Compound; Space group; Case; Theory; Remark; Result; experiment
MgSr₄S₅; No. 139; -; r2SCAN; -; computed VBM–CBM gap 2.70 eV; -
GaB₂NSb₂; No. 156; -; HISS; -; volume 15.7 Å3/atom; -
SnCdAg₂S₂Se₂; No. 40; -; WC; -; electronic DOS in a window of about ±0.4 eV centered on the Fermi energy 0.288 states/eV per atom; -
Ni₂PtCoSi₄; No. 107; +2.4% biaxial strain in the (001) plane; r2SCAN; -; strain component in the direction normal to (001) -2.621 %; -
C₁₃H₉NSe; No. 19; at 1 GPa; HSE06+D3(BJ); -; volume 9.8 Å3/atom; C13H9NSe (P212121) at ambient pressure: volume = 10.91 Å³/atom (163 K, diffraction)
MoAu₂O₄; No. 227; -; LDA; -; m_e* 1.36 m0; -
C₄H₄As₈; No. 14; at 4 GPa; r2SCAN; -; "longest center-to-vertex distance in the H coordination polyhedron 1.088 Å; volumetric change -19.27 %"; -
PdPtSi₂; No. 225; -; HSE06; doubtful: it includes the strain energy of another functional's geometry; ΔH_f -0.35 eV atom⁻¹; -
AlB2-type chromium diboride; No. 191; -1% biaxial strain in the (0001) plane; r2SCAN; -; computed VBM–CBM gap 0.00 eV; unstrained CrB2 (P6/mmm): band gap = 0 eV (a metal, no gap)
Ir₇Zr; No. 225; +1% uniaxial strain along [110]; PET-OMat-S (machine-learned potential); -; volume 15.2 Å3/atom; -
α-Ti₃C₂Si; -; +3% biaxial strain in the (10-10) plane, other dimensions held; PET-MAD-S 1.6 (machine-learned potential); -; "strain energy per atom 27.74 meV/atom; ⟨σ_∥⟩ (tension positive) 11.61 GPa"; -
Co₄TaTi₃Ge₄; No. 25; -; MACE-MPA-0 (machine-learned potential); -; wavenumber of the lowest-lying optical phonon at the Brillouin zone centre (negative if imaginary) 46.96 1/cm; -
In₃PAsSb; No. 6; -; vdW-DF-C09; doubtful: it includes the strain energy of another functional's geometry; ΔH_f -0.11 eV atom⁻¹; -
ZrGe₂SSe₅; No. 8; -; r²SCAN+D3(BJ); -; volume 24.0 Å3/atom; -
SrSiF; No. 166; -; SevenNet-l3i5 (machine-learned potential); -; volume 20.0 Å3/atom; -
Ga₂CuNiPt₄; No. 123; -; MS1; doubtful: it includes the strain energy of another functional's geometry; ΔH_f -0.45 eV atom⁻¹; -
PdCaO₃; No. 186; -; HLE17; doubtful; m_e* 7.27 m0; -
CaRb₂Br₄; No. 139; -; rMS-RPBEl; -; ΔH_f -1.93 eV atom⁻¹; -
FeAl; Pm-3m; -; rev-vdW-DF2; -; net magnetization 0.31 μB/atom; -
SnCd₂Pb₂Se₅; No. 2; P-1 order with 60% unlike pairs; r2SCAN; doubtful: it includes the strain energy of another functional's geometry; E − E(C2/m ordering) -0.426 meV/atom; -
CoNb₄Zr; No. 123; -; r²SCAN+rVV10; -; electronic DOS in a window of about ±0.2 eV centered on the Fermi energy 1.223 states/eV per atom; -
Ni₄Pt₄Mo; No. 139; -; EAM (force field); without LO-TO splitting; highest Γ-point phonon frequency 246 1/cm; -
ordered Sc₀.₅In₀.₂₅Ga₀.₂₅N; No. 46; at 5 GPa; r2SCAN; -; volume 13.6 Å3/atom; -
La₂MgPbO₅; No. 71; -; PBEsol+D3; -; computed smallest valence-to-conduction band gap at the same k-point 2.091 eV; -
ordered Hf₃Zr₀.₅Ti₀.₅As; No. 123; -; r²SCAN+D3(BJ); -; electronic DOS in a window of about ±0.2 eV centered on the Fermi energy 0.808 states/eV per atom; -
InRb₂H₅; No. 123; -; PBEsol; -; "C13 9.84 GPa; C33 55.51 GPa; C44 13.05 GPa; polycrystalline Poisson's ratio ν (Hill average) 0.221; longitudinal acoustic velocity (polycrystalline average) 3.212 km/s; speed of sound (shear waves, polycrystal) 1.922 km/s"; -
ordered EuMg₀.₂₅Zn₀.₇₅Ge; No. 44; -; r2SCAN; doubtful: it includes the strain energy of another functional's geometry; ΔH_f -0.63 eV atom⁻¹; -
Hf₂Ge; No. 140; +1.6% biaxial strain in the (110) plane; HISS+SOC; -; computed VBM–CBM gap 0.00 eV; unstrained Hf2Ge (I4/mcm): band gap = 0 eV (metallic, no gap)
Rb4OsO4; C2/m; -; MACE-MPA-0+D3(BJ) (machine-learned potential); -; "Voigt–Reuss–Hill shear modulus 13.24 GPa; Young's modulus E in the Hill approximation 34.77 GPa; polycrystalline Poisson's ratio ν (Hill average) 0.313; longitudinal acoustic velocity (polycrystalline average) 3.089 km/s; speed of sound (shear waves, polycrystal) 1.612 km/s; Debye temperature from elastic constants 192.9 K"; -
Co₄IrTa; No. 216; -; BLYP; -; "electronic DOS in a window of about ±0.2 eV centered on the Fermi energy 1.668 states/eV per atom; degree of spin polarisation around E_F -56.55 %; maximum local spin moment 1.213 μ_B"; -
Rh; Fm-3m; +1% biaxial strain in the (110) plane; HISS; -; "electronic DOS in a window of about ±0.2 eV centered on the Fermi energy 0.741 states/eV per atom; mean Fermi velocity ⟨v_F⟩ 8.869 10⁵ m/s; strain energy per atom 4.873 meV/atom; ⟨σ_∥⟩ (tension positive) 5.859 GPa"; -
BiSrCs; No. 129; at 2 GPa; r2SCAN; doubtful; reciprocal of the direction-averaged inverse hole effective mass 0.857 m0; -